SevenNet-0 (machine-learned potential) gives F6 In1 Sb1 in C2/m a volume of 19.5 Å³/atom.
SOGGA11 predicts that intermetallic MgPdNiIn in F-43m has a volume of 16.7 Å³/atom.
r2SCAN gives Cu3Au-type VPt<sub>3</sub> (+1% strain applied along the [111] axis) a volume of 14.9 Å³/atom. In experiments on unstrained VPt3 (Pm-3m), the volume is 14.49 Å³/atom (diffraction).
MACE-MPA-0 (machine-learned potential) predicts that H1 O1 Sc1 Se1 in P2<sub>1</sub>/m has a volume of 14.5 Å³/atom.
rSCAN predicts that Ca2AuAs in Fm-3m has a volume of 23.6 Å³/atom.
r2SCAN+rVV10 predicts that Hg5S4Se in I4/mmm has a volume of 21.2 Å³/atom.
mBEEF gives Mg<sub>3</sub>ZnSe<sub>4</sub> (magnesium zinc selenide) in R-3m a volume of 20.0 Å³/atom.
PBEsol predicts that Se1 Te1 Zr1 in F-43m (remark: doubtful: two programs disagree under PBEsol) has a volume of 27.9 Å³/atom.
PBEsol gives K<sub>2</sub>LiInF<sub>6</sub> (potassium lithium indium fluoride) in Fm-3m a volume of 13.9 Å³/atom.
LDA predicts that MoS<sub>3</sub> (molybdenum sulfide) in Imma has a volume of 18.0 Å³/atom.
HSE06 predicts that HfPdGa in P-6m2 has a volume of 17.2 Å³/atom. In the lab, HfPdGa (P-62c) shows a volume of 16.99 Å³/atom (293 K, diffraction).
SCAN+rVV10 predicts that Pd3Au in I4/mmm (-1.5% biaxial strain in the (100) plane) has a volume of 15.1 Å³/atom.
GAM predicts that BaYAgSe3 in Cmcm has a volume of 29.2 Å³/atom. In the lab, it shows a volume of 26.36 Å³/atom (diffraction).
rMS-RPBEl predicts that intermetallic NbW in Cmme has a volume of 16.7 Å³/atom.
PBEsol predicts that Al4 As3 P1 in P-4m2 ((001) plane strained biaxially by +1%) has a volume of 22.5 Å³/atom.
PBEsol gives Ca4 Se3 Te1 in Pm-3m a volume of 26.9 Å³/atom.